DFT results

formula	symmetry	case	theory	result	lab value
TaCo2Ag	P4/mmm	-	MACE-MPA-0 (machine-learned potential)	elastic constant C44 119.8 GPa; Poisson's ratio (Hill average) 0.327; longitudinal speed of sound in a polycrystal 5.068 km/s; transverse speed of sound in a polycrystal 2.568 km/s; elastic Debye temperature 358.5 K	-
half-Heusler ScNiSb	F-43m	-	GGA-PBEsol	lattice constant a 6.036 Å; density 6.809 g/cm³; mean distance to the nearest neighbour 2.614 Å; shortest distance from Sb to its first shell of neighbours 2.614 Å; longest distance from Sb to its first shell of neighbours 2.614 Å	a = 6.07 Å (X-ray diffraction)
Ta2MoCN2	Amm2	-	PET-OMat-S (machine-learned potential)	volume 11.5 Å³/atom	-
zinc-blende GaSb	F-43m	at 0.5 GPa	r²SCAN+SOC	volume 28.6 Å³/atom	-
cubic HfPtSi	No. 216	under biaxial strain of -1.2% in the (001) plane	vdW-DF-C09	calculated smallest direct gap 2.065 eV	-
trigonal CaZn2Sb2	No. 164	under biaxial strain of +1% in the (0001) plane	r2SCAN meta-GGA	calculated band gap 0.00 eV	unstrained CaZn2Sb2 (P-3m1): band gap = 0.26 eV (polycrystal, thermal gap from the Seebeck maximum)
tetragonal RuRhAl2	No. 123	-	GGA-PBEsol	volume 13.1 Å³/atom	-
cubic Mg3PbSe4	No. 215	-	rev-vdW-DF2	volume 30.6 Å³/atom	-
orthorhombic MoAg	No. 51	-	vdW-DF	volume 17.4 Å³/atom	-
cubic HfPdSi	No. 216	-	GGA-PBEsol	energy of formation -0.79 eV/atom	-
fluorite-type PtSn2	-	+3% [111] uniaxial strain	r2SCAN meta-GGA	resistivity times mean free path, ρλ (in the basal plane) 14.69 10⁻¹⁶ Ω m²; resistivity times mean free path, ρλ (along c) 13.77 10⁻¹⁶ Ω m²; energy relative to the unstrained cell 3.858 meV/atom; uniaxial stress, positive in tension 2.005 GPa	-
Ag2BrCl	P4/mmm	-	optB88-vdW	volume 23.5 Å³/atom	-
rhombohedral germanium telluride	-	under biaxial strain of -1% in the (0001) plane	HSE06 hybrid DFT	calculated smallest direct gap 0.714 eV	-
BN	P-6m2	+3% biaxial strain in the (0001) plane, other dimensions held	rev-vdW-DF2	mean distance to the nearest neighbour 1.494 Å; shortest distance from B to its first shell of neighbours 1.494 Å; longest distance from B to its first shell of neighbours 1.494 Å	-
AlBP2	P-4m2	-	GGA-PBE	lowest optical phonon at the zone centre (negative if imaginary) 190.6 cm⁻¹	-
tetragonal GaYN2	No. 115	-	GGA-PBEsol	mean electron mass 0.22 m_e	-
β-cristobalite-type germanium dioxide	No. 122	-	RPBE	volume 16.9 Å³/atom	GeO2 (P42/mnm): volume = 9.22 Å³/atom (diffraction)
antifluorite magnesium silicide	-	-2.4% [111] uniaxial strain	PET-OMat-S (machine-learned potential)	volume 21.2 Å³/atom	unstrained Mg2Si (Fm-3m): volume = 21.34 Å³/atom (diffraction)
W2Si3	I4/mmm	on the lattice of W2Al3	r2SCAN meta-GGA	density of states within about 0.2 eV of the Fermi level 0.608 states/eV per atom; Drude plasma energy (mean over directions) 4.979 eV; Drude plasma energy (in the basal plane) 4.751 eV; Drude plasma energy (along c) 5.407 eV; resistivity times mean free path, ρλ (mean over directions) 10.13 10⁻¹⁶ Ω m²; resistivity times mean free path, ρλ (in the basal plane) 10.48 10⁻¹⁶ Ω m²	-
rocksalt magnesium oxide	-	under biaxial strain of +2.4% in the (001) plane	rigid-ion Morse (force field)	energy relative to the unstrained cell 9.999 meV/atom; mean in-plane stress, positive in tension 6.582 GPa	-
hexagonal diamond Si	P63/mmc	-	GFN1-xTB (tight binding)	energy relative to the diamond structure 17.64 meV/atom	-
tetragonal B3N2As	No. 119	(001) biaxial strain, ε_∥ = +1.6%, ε_⊥ = 0	GFN1-xTB (tight binding)	calculated band gap 3.32 eV	-
tetragonal Ti3HfCN3	No. 99	-	GGA-PBEsol	elastic constant C33 570.0 GPa; elastic constant C44 163.1 GPa; Poisson's ratio (Hill average) 0.218; longitudinal speed of sound in a polycrystal 8.263 km/s; transverse speed of sound in a polycrystal 4.960 km/s; elastic Debye temperature 756.2 K	-
rocksalt titanium nitride	No. 225	-	GGA-PBEsol	electron-phonon coupling constant λ 0.671; electrons' mean free path at 300 K 4.357 nm	-
rhombohedral RbTlO2	No. 166	-	r2SCAN meta-GGA	volume 16.9 Å³/atom	-
L12 PtCu3	-	under biaxial strain of -0.75% in the (111) plane	r2SCAN meta-GGA	lowest optical phonon at the zone centre (negative if imaginary) 139.6 cm⁻¹	-
wurtzite cadmium selenide	No. 186	-	GGA-PBEsol	lowest optical phonon at the zone centre (negative if imaginary) 32.74 cm⁻¹; mean lattice thermal conductivity at 300 K 7.509 W/(m K); lattice thermal conductivity across the c axis at 300 K 7.183 W/(m K); lattice thermal conductivity along the c axis at 300 K 8.162 W/(m K); mean lattice thermal conductivity at 300 K with a single isotope of each element 7.720 W/(m K)	thermal conductivity = 7.498 W/(m K) (295 K, photopyroelectric diffusivity and effusivity), thermal conductivity = 6.2 W/(m K) (hexagonal, point group 6mm, single crystal, in the basal plane, 293 K), thermal conductivity = 6.9 W/(m K) (hexagonal, point group 6mm, single crystal, along c, 293 K)
cubic Na2O (sodium oxide)	No. 225	-2% [001] uniaxial strain	optB88-vdW	mean electron mass 0.34 m_e	-
tetragonal LaNi2Si2	No. 139	-	rSCAN	volume 16.2 Å³/atom	-
half-Heusler LuPdSb	No. 216	-	LAK	volume 23.8 Å³/atom	-
CsAu	Pm-3m	-	mBJ	calculated band gap 1.05 eV	optical gap = 2.6 eV (optical absorption)
D022 titanium trialuminide	-	under biaxial strain of +0.75% in the (001) plane	GGA-PBEsol	lattice constant a 3.844 Å; lattice constant c 8.530 Å; density 3.395 g/cm³; mean distance to the nearest neighbour 2.718 Å; shortest distance from Al to its first shell of neighbours 2.718 Å; longest distance from Al to its first shell of neighbours 2.871 Å	unstrained TiAl3 (tetragonal, I4/mmm): a = 3.849 Å; unstrained TiAl3 (I4/mmm): density = 3.4 g/cm³